DFT-PBEsol gives zinc-blende ZnS (F-43m) an average volume per atom of 19.2 A^3/atom. In the lab, ZnS (F-43m) shows a volume of 19.09 Å³/atom (diffraction).
GW (G₀W₀@PBE) predicts that w-BN (P63mc) (+2% biaxial strain in the (10-10) plane) has a calculated direct band gap of 9.993 eV. Experimentally, BN (hexagonal (layered), P63/mmc) has a smallest direct gap of 6.42 eV (film, 300 K, photocurrent excitation spectroscopy).
DFT-PBEsol predicts that Zn3Ga2 (No. 166) (on the lattice of Li3Ga2) has a ρλ along the c-axis of 5.506 10⁻¹⁶ Ω m².
DFT-PBEsol predicts that LaPb3 (No. 221) has an average volume per atom of 29.0 A^3/atom. In the lab, it shows a volume of 30.16 Å³/atom (diffraction).